Measurements on unstrained SiO2 (P41212) find a volume of 14.11 Å³/atom (10 K, diffraction). Within PBEsol, α-cristobalite SiO2 in P41212 (-1.5% uniaxial strain along [001]) is found to have a volume of 14.4 Å³/atom.